DFT results

DFT-PBEsol predicts that a (110) slab of Ni5Pt2Fe3 (P4/mmm, no. 123) (3.7 Å film) has a calculated energy band gap of 0.00 eV.
DFT (r2SCAN) predicts that Al substituting for Si (AlSi) (next to 3 Ge, 2 Si and 5 W) in W4Ge3Si5 (Amm2, no. 38) (20% Al) has a mean density of states in a window of roughly ±0.4 eV centred on E_F of 0.242 states/eV per atom.
DFT (r2SCAN) gives Zn3Cd3TeS3Se2 (Cm, no. 8) an average volume per atom of 24.9 Å^3/atom.
DFT (LDA) gives a (010) slab of NiRu4 (Immm, no. 71) (5.5 Å film) (remark: doubtful: it includes the strain energy of another functional's geometry) a surface energy σ of 3.69 J/m^2.
DFT-PBEsol predicts that MoNb2Hf (P4/mmm, no. 123) has an average volume per atom of 17.8 Å^3/atom.
DFT (r2SCAN) gives a (11-20) thin film of CoFe6 (about 10 Å thick ({321} on the underlying cubic axes), with Al for the outermost Fe) a WF of 4.46 eV.
HISS predicts that a (010) slab of Zn2Hg2CdSe5 (Imm2, no. 44) (8.3 Å film) has a CBM depth below vacuum of 4.21 eV.
DFT-PBEsol gives a (001) slab of Fe13Si2 (C2/m, no. 12) (14.0 Å film) a mean NN distance of 2.387 Å, a geometric slab thickness excluding atomic radii of 12.75 Å and a shortest interatomic distance d_min of 2.362 Å.
DFT-PBEsol gives a (11-20) slab of CdNa2STe (P3m1, no. 156) (9.1 Å film) a CBM depth below vacuum of 2.87 eV.
hybrid DFT (HSE06) gives a neutral Ti-on-In antisite in TiCu9In2 (C2/m) (36-atom cell, from the pure elements) (remark: doubtful: it includes the strain energy of another functional's geometry) an energy of formation of -0.09 eV.
BEEF-vdW predicts that LaY2Ga6 (R-3m) has an average volume per atom of 22.3 Å^3/atom.
Experiment gives bulk Sr3SiO (Pnma) a band gap of 0.84 eV (powder, diffuse reflectance). DFT-PBEsol predicts that a (001) slab of orthorhombic inverse perovskite Sr3SiO (10.6 Å film) has a calculated energy band gap of 0.16 eV.